InSe [C2/m], -1% uniaxial deformation along [100]; HSE06+D3; calculated VBM–CBM gap: 1.84 eV; vs experiment: unstrained InSe (R3m): band gap 1.35 eV (at an unstated temperature, from exciton peaks in transmission)
TaRh6Ga [P4/mmm]; r2SCAN-L; density of electronic states g(E) within roughly 0.2 eV on either side of the Fermi level: 0.710 states/eV per atom
Zr4In2AlGa [Cmmm], (001)-plane biaxial strain: +2%, cell clamped out of plane; r2SCAN; density of electronic states g(E) within roughly 0.4 eV on either side of the Fermi level: 0.626 states/eV per atom; total energy per atom referenced to zero strain: 12.38 meV atom⁻¹; direction-averaged in-plane stress σip (positive for tension): 4.600 GPa
Sr2CrF6 [Cmce]; HSE06; maximum spin magnetic moment on a single atom: 3.703 Bohr magnetons
KSnAs [P63mc], using the KSnSb cell parameters; r2SCAN; calculated VBM–CBM gap: 0.39 eV; vs experiment: unstrained KSnAs (P63mc): band gap 0.65 eV (powder, diffuse reflectance)
Mg4As2N [I4/mmm]; PBEsol (remark: without LO-TO splitting); highest phonon wavenumber at q = 0 (without LO–TO splitting): 608 1/cm
ZrSnSe2Te2 [P-3m1], (0001)-plane biaxial strain: +3%, cell clamped out of plane; r2SCAN+D3(BJ); average distance from each atom to its closest neighbor: 2.843 Å; shortest bond length from Sn to its first coordination sphere: 2.934 Å; longest Sn–neighbour distance in the first coordination sphere: 2.934 Å
CoSc2O [R-3m], -3% uniaxial strain along [0001]; HSE06; mean atomic volume: 13.3 A^3/atom
Y3PS2 [C2/m], C2/m ordered phase; r2SCAN; density of electronic states g(E) within roughly 0.4 eV on either side of the Fermi level: 0.352 states/eV per atom; relative energy vs. Immm ordering: 0.721 meV atom⁻¹
BeCd3Se2Te2 [Pmm2]; PBEsol; onset energy of strong light absorption (abs. coeff. 10/μm): 2.159 eV; reflectance (589 nm): 28.99 %; n at 589 nm: 3.271; optical constant k at λ = 589 nm: 0.427; n at 193 nm: 1.627; optical constant k at λ = 193 nm: 2.176
In3Ga3N5As [P3m1]; PBEsol; enthalpy of formation: -0.12 eV per atom
Mg4AuCu2Al [C2/m], shear strain of +2.25% between the [100] and [010] directions; r2SCAN; density of electronic states g(E) within roughly 0.2 eV on either side of the Fermi level: 0.265 states/eV per atom
IrNi6AgAl8 [Cmmm]; PBEsol; mean atomic volume: 12.4 A^3/atom
C18H8N4Se2 [C2/m], 1 GPa; HSE06+D3(BJ); density of electronic states g(E) within roughly 0.4 eV on either side of the Fermi level: 0.056 states/eV per atom
MnFeAl [I4mm]; SevenNet-l3i5 (machine-learned potential) (remark: doubtful: it relaxed to a cell whose proportions differ from the given one's by over 8%; without LO-TO splitting); highest phonon wavenumber at q = 0 (without LO–TO splitting): 366 1/cm
Ag2GeS3 [Cmc21], +0.8% biaxial strain in the (100) plane; SevenNet-l3i5 (machine-learned potential); mean atomic volume: 23.2 A^3/atom; vs experiment: unstrained Ag2GeS3 (Cmc21): volume 22.06 Å³/atom (diffraction)
Zn3Sb2 [C2/m]; PBEsol; density of electronic states g(E) within roughly 0.2 eV on either side of the Fermi level: 0.043 states/eV per atom
Fe2Co2Cu5Au3 [Cm]; PBEsol; net magnetization: 0.74 Bohr magnetons per atom
Sr3Ca5Ni2S12 [R32], -1.6% biaxial strain in the (11-20) plane; PET-OMAD-S (machine-learned potential); mean atomic volume: 20.7 A^3/atom
Na6O2ClBr [Cmmm]; HSE06; calculated VBM–CBM gap: 3.41 eV
inverse spinel MgFe2O4 [Imma]; r2SCAN; incompressibility: 183 GPa; vs experiment: MgFe2O4 (spinel, Fd-3m): bulk modulus 170.5 GPa (300 K, powder XRD equation of state)
MnNi6Ga [P4/mmm]; LAK; density of electronic states g(E) within roughly 0.2 eV on either side of the Fermi level: 0.425 states/eV per atom; spin polarisation near the Fermi level: -26.87 %; maximum spin magnetic moment on a single atom: 3.715 Bohr magnetons
C4H4BI3N2 [P-1]; LDA; electron band mass: 3.16 m0
YGaO3 [Pm-3m]; PBEsol; wavenumber of the lowest-lying optical phonon at the Brillouin zone centre (negative if imaginary): -165.2 1/cm; mean high-frequency relative permittivity: 5.035; mean long-wavelength refractive index: 2.244; Δn (ne − no): 0.000
CaMn2Sb2 [P-3m1], +3% (0001) biaxial strain; PET-OMat-S (machine-learned potential) (remark: not the ground state; doubtful: it relaxed to a cell whose proportions differ from the given one's by over 8%); mean atomic volume: 27.6 A^3/atom
CoPt2Pd2 [I4/mmm], 15 GPa; PBEsol; ΔV/V0: -5.346 %
MnFe2 [Cmcm]; MACE-MPA-0 (machine-learned potential) (remark: without LO-TO splitting); highest phonon wavenumber at q = 0 (without LO–TO splitting): 240 1/cm
Ca2Sn [Pnma]; r2SCAN; density ρ: 3.440 g cm⁻³; average distance from each atom to its closest neighbor: 3.205 Å; lattice constant a: 7.932 Å; b: 5.072 Å; lattice parameter c: 9.544 Å; average distance from the Sn site to its 10 nearest neighbors: 3.480 Å; vs experiment: density 3.47 g/cm³ (single crystal, 273 K), a = 7.975, b = 5.044 Å (experimental column, on the paper's own axes)
NbRu5Al4 [P4/mmm], 6 GPa; MS-B86bl; mean atomic volume: 13.5 A^3/atom
Zr2SbP [P63/mmc]; PET-OMat-S (machine-learned potential); mean atomic volume: 21.4 A^3/atom
Mo2Re2S7Se [P3m1]; HSE06+D3(BJ); mean atomic volume: 16.9 A^3/atom
MgSnO2 [Imma]; evGW0@r2SCAN; calculated minimum direct energy gap: 3.366 eV